Simulation summary

## WSi3C4 (P3m1)
r2SCAN+SOC results
remark: doubtful: it includes the strain energy of another functional's geometry
energy of formation: 0.0 eV per atom

## SnIn3 (I4/mmm)
PBE results
energy of formation: 0.0 eV per atom

## SiGeO4 (C2221)
PBEsol results
remark: doubtful: it includes the strain energy of another functional's geometry
energy of formation: -2.1 eV per atom

## ZrHfSeS3, atomically thin sheet
PBEsol results
energy of formation: -1.5 eV per atom

## wurtzite GaN (P63mc)
LDA results
remark: doubtful: it includes the strain energy of another functional's geometry
energy of formation: -1.0 eV per atom
lab value: formation enthalpy -100 kJ/mol

## Ni7CoFe8 (P2/m)
r2SCAN results
remark: doubtful: it includes the strain energy of another functional's geometry
energy of formation: -0.1 eV per atom

## 10H-PbI2 (P3m1)
MACE-MPA-0+D3(BJ) (machine-learned potential) results
energy of formation: -1.0 eV per atom
lab value: PbI2 (trigonal, P-3m1): formation enthalpy -175.5 kJ/mol (298 K)

## SnGe3Si8 (C2)
LDA results
remark: doubtful: it relaxed to a cell whose proportions differ from the given one's by over 8%
energy of formation: 0.0 eV per atom

## LiSbSe2 (P4/nmm), atomically thin sheet, 1-layer
r2SCAN+D3(BJ) results
remark: doubtful: it includes the strain energy of another functional's geometry
energy of formation: -0.6 eV per atom

## SrB6 (Pm-3m)
SevenNet-0+D3(BJ) (machine-learned potential) results
energy of formation: -0.5 eV per atom
lab value: formation enthalpy -50.4 kcal/mol (298 K)

## Mn2PAsS6 (Cm)
PBE+D2 results
remark: doubtful: it includes the strain energy of another functional's geometry
energy of formation: -0.4 eV per atom

## zinc-blende CdSe (F-43m)
r2SCAN results
energy of formation: -0.8 eV per atom
lab value: CdSe (α, P63mc): formation enthalpy -147.7 kJ/mol (298.15 K, second-law evaluation, Knudsen effusion vapour pressure)